Simulation summary

Task: estimate the r2SCAN+rVV10 result for the (010) face of Bi$_3$Cl$_4$O$_4$Y (No. 25).
Answer: EA (slab functional) 2.94 eV and ionization energy calculated with the slab's functional 6.14 eV

Task: estimate the DFT-r2SCAN result for the (10-10) surface of Sc2O2Se (P63/mmc).
Answer: EA (slab functional) 3.89 eV and ionization energy calculated with the slab's functional 5.38 eV

Task: estimate the r2SCAN+rVV10 result for the (001) surface of Hg2Br2ClF (Cm).
Answer: EA (slab functional) 5.08 eV and ionization energy calculated with the slab's functional 7.33 eV

Q: What does DFT-r2SCAN give for the (110) face of GaP?
A: The EA (slab functional) is 3.66 eV and the ionization energy calculated with the slab's functional is 5.51 eV.
Measurements on it find an electron affinity of 3.45 eV (single crystal, (110) face, cleaved surface, approximate preliminary value, photoemission) and an ionisation energy of 6.01 eV ((110) face).